DFT results

Task: estimate the HISS result for the Li-Pd-Al compound LiPdAl₂ (space group #225).
Answer: D(E) averaged from about 0.2 eV below to about 0.2 eV above E_F 0.184 states/eV per atom and average Fermi velocity 13.06 10⁵ m/s

Task: estimate the DFT (PBEsol) result for Ba₂NI (space group #194) (0.5 GPa).
Answer: calculated E_g (direct) 1.072 eV

Q: What does N12 give for the Hf-W-Sn compound HfWSn (space group #139)?
A: The atomic volume is 19.6 Å^3/atom.

Task: estimate the DFT (r2SCAN) result for NiAlIn (space group F-43m).
Answer: largest normal-mode wavenumber at the simulation cell's Brillouin-zone center 254.3 1/cm and energy relative to the composition-weighted average of NiIn₂ and NiAl₂ in their Fm-3m forms 68.73 meV per atom

Task: estimate the DFT (PBEsol) result for copper gallium iron telluride (Cu₂GaFeTe₄) (space group #82).
Answer: atomic volume 25.8 Å^3/atom

Q: What does DFT (PBEsol) give for lithium tantalum niobium oxide (Li₂TaNbO₆) (space group #38)?
A: The static k value is 9.5.

Q: What does PET-OMat-S (machine-learned potential) give for Al₄P₃As (space group #115)?
A: The bulk modulus B_0 is 78 GPa.

Q: What does WC give for CoGe2 (space group Cmce)?
A: The D(E) averaged from about 0.4 eV below to about 0.4 eV above E_F is 0.450 states/eV per atom.

Q: What does DFT (r2SCAN) give for lanthanum indium sulfide (LaInS₃) (space group #62)?
A: The static k value is 23.1.

Q: What does BLYP give for Ti2RhZn (space group Fm-3m) (on the lattice of Sc2RhZn)?
A: The D(E) averaged from about 0.2 eV below to about 0.2 eV above E_F is 1.417 states/eV per atom and the average Fermi velocity is 2.017 10⁵ m/s.

Q: What does hybrid DFT (HSE06) give for molybdenum ruthenium nitride (Mo₃RuN₄) (space group #164)?
A: The D(E) averaged from about 0.2 eV below to about 0.2 eV above E_F is 0.511 states/eV per atom.

Task: estimate the hybrid DFT (HSE06) result for LaNi2As2 (space group I4/mmm) (-0.75% biaxial strain in the (001) plane).
Answer: minimum optical phonon frequency ω_min at the Γ point (imaginary modes negative) 56.60 1/cm

Q: What does r2SCAN+SOC give for calcium iridium gallium nitride (Ca₂IrGaN) (space group #123)?
A: The atomic volume is 19.1 Å^3/atom.

Task: estimate the HISS result for tungsten molybdenum titanium carbide (WMoTiC₃) (space group #174).
Answer: D(E) averaged from about 0.2 eV below to about 0.2 eV above E_F 0.533 states/eV per atom

Task: estimate the DFT (PBEsol) result for the Mg-Sc-Cu compound MgScCu₄ (space group #216) (in the MgYCu₄ lattice).
Answer: electron-phonon coupling strength λ 0.290 and electron mean free path at 300 K 8.672 nm

Q: What does DFT (PBEsol) give for orthorhombic lanthanum orthotantalate (uniaxially strained by +1% along [010])?
A: The static k value is 46.5.
As measured, unstrained LaTaO4 (monoclinic P21/c) has a static permittivity of 21.2 (ceramic, 300 K, infrared reflectivity fit).

Q: What does hybrid DFT (HSE06) give for cadmium germanium diphosphide (CdGeP₂) (space group #115)?
A: The calculated VBM–CBM gap is 0.48 eV.
Experiment gives CdGeP2 (chalcopyrite, I-42d) a band gap of 1.8 eV (298 K).

Q: What does DFT (PBEsol) give for spinel zinc gallium oxide (space group #227)?
A: The E_f is -1.86 eV/atom.

Q: What does DFT (r2SCAN) give for lanthanum fluoroselenide (LaSeF) (space group #166) (in the LaSF lattice)?
A: The avg. NN distance r_NN is 2.685 Å and the average distance from the Se site to its 4 nearest neighbors is 2.897 Å.

Q: What does BLYP give for the Mg-Cd-Zn compound Mg₆CdZn (space group #139)?
A: The atomic volume is 22.4 Å^3/atom.

Task: estimate the DFT-LDA result for Cu2O (space group Pn-3m) (at 4 GPa).
Answer: atomic volume 11.8 Å^3/atom
As measured, Cu2O (Pn-3m) at ambient pressure has a volume of 12.97 Å³/atom (diffraction).

Task: estimate the HSE06+D3(BJ) result for NbOIBr (space group #1).
Answer: atomic volume 24.2 Å^3/atom

Q: What does DFT (PBEsol) give for orthorhombic barium metagermanate?
A: The atomic volume is 16.7 Å^3/atom.

Q: What does DFT (PBEsol) give for the V-W-Os compound V₄WOs (space group #65) (remark: without LO-TO splitting)?
A: The highest optical phonon frequency at Γ is 345 1/cm.

Task: estimate the mBEEF result for the Pt-Au compound Pt₃Au₂ (space group #164) ((11-20) in-plane biaxial strain of +3%).
Answer: atomic volume 16.1 Å^3/atom

Q: What does DFT (r2SCAN) give for VCoGe (space group P63/mmc) (-2.4% biaxial strain in the (0001) plane, other dimensions held)?
A: The avg. NN distance r_NN is 2.381 Å, the shortest center-to-vertex distance in the Ge coordination polyhedron is 2.302 Å and the largest Ge–ligand distance in the first coordination shell is 2.629 Å.

Task: estimate the DFT (PBEsol) result for the Mg-Sn compound MgSn (space group #221) (in the InSn lattice) (remark: doubtful).
Answer: average Fermi velocity 12.14 10⁵ m/s

Task: estimate the optB86b-vdW result for Na₂LiSbS₄ (space group #111).
Answer: E_f -0.81 eV/atom

Task: estimate the DFT-LDA result for zinc blende aluminum monophosphide (space group #216) (uniaxially strained by +2.4% along [111]) (remark: without LO-TO splitting).
Answer: highest optical phonon frequency at Γ 435 1/cm
In the lab, unstrained AlP (zincblende, F-43m) shows a zone-centre TO phonon of 54.5 meV.

Q: What does DFT (r2SCAN) give for calcium thorium sulfide (Ca₂ThS₄) (space group #65)?
A: The m_e* is 0.65 m0.

Task: estimate the hybrid DFT (HSE06) result for NaYAs₂O₇ (space group #5) (uniaxially strained by +1% along [100]).
Answer: calculated E_g (direct) 5.868 eV

Task: estimate the MACE-MPA-0 (machine-learned potential) result for beryllium cadmium oxide (BeCd₃O₄) (space group #121).
Answer: minimum optical phonon frequency ω_min at the Γ point (imaginary modes negative) 84.99 1/cm